In3GaAs4 (R3m), +3.6% uniaxial strain along [0001]
functional: PET-OMAD-S (machine-learned potential)
average volume per atom: 27.4 A^3/atom

sylvanite (AuAgTe4), -4.5% biaxial strain in the (100) plane
functional: PET-MAD-S 1.6 (machine-learned potential)
average volume per atom: 27.6 A^3/atom
experiment: unstrained AuAgTe4 (P2/c): volume 27.81 Å³/atom (diffraction)

Mg2SnSiO6 (R3)
functional: MACE-MPA-0 (machine-learned potential)
remark: without LO-TO splitting
highest Γ-point phonon frequency: 679 cm^-1

Ba2ZrSnO6 (P4/mmm)
functional: LDA
formation energy: -3.12 eV per atom

zinc telluride (ZnTe) (F-43m), +1.5% biaxial strain in the (110) plane
functional: PBEsol
strain-induced change in total energy: 3.749 meV/atom
average in-plane normal stress (+ tensile, − compressive): 1.418 GPa

Ge2SiC (Cm)
functional: PET-MAD-S 1.6 (machine-learned potential)
average volume per atom: 16.0 A^3/atom

NaLiMn2S4 (Pm), -1.5% biaxial strain in the (001) plane
functional: PBE
DOS within ~0.2 eV of E_F: 0.498 states/eV per atom
spin polarisation near the Fermi level: 99.99 %
largest single-site spin moment (m_max): 3.720 μB
strain-induced change in total energy: 1.425 meV/atom
average in-plane normal stress (+ tensile, − compressive): -0.747 GPa

ScGaAl2O6 (R3), +2.4% biaxial strain in the (10-10) plane
functional: LDA
lattice parameter c: 13.71 angstrom
theoretical density: 4.564 g/cm^3
⟨d_NN⟩: 1.897 angstrom
min. Sc–1NN distance: 2.009 angstrom
distance from Sc to its farthest first-shell neighbor: 2.223 angstrom
strain perpendicular to the (10-10) plane: -1.759 %

WMoS4 (P-3m1), -2% biaxial strain in the (0001) plane
functional: CHGNet 0.3.0+D3(BJ) (machine-learned potential)
average volume per atom: 17.2 A^3/atom

sodium bismuth titanate (NaBiTi2O6) (P4mm), +1.5% biaxial strain in the (001) plane
functional: PBE
hole conductivity effective mass (directional harmonic mean): 1.593 mₑ

Sr2TiPbO6 (P4/mmm), at 1.5 GPa
functional: PBE
relative change in volume ΔV/V_0: -1.090 %

Na3V6N11 (P4bm)
functional: PBEsol
hole conductivity effective mass (directional harmonic mean): 1.663 mₑ

LiMg2Hg (Fm-3m)
functional: MACE-MPA-0 (machine-learned potential)
G_VRH: 18.51 GPa
E_VRH: 47.98 GPa
elastic tensor component C11: 46.65 GPa
elastic tensor component C12: 35.59 GPa
elastic tensor component C44: 38.99 GPa
Poisson's ratio (Voigt–Reuss–Hill average): 0.296

Fe2Pb (P63/mmc)
functional: PBEsol
formation energy: 0.57 eV per atom

MgZn5S4Te2 (P3m1), +4.5% biaxial strain in the (0001) plane
functional: GLLB-SC
electron effective mass m*: 0.19 mₑ

TaSiC2 (R3m)
functional: LDA
bulk modulus: 219 GPa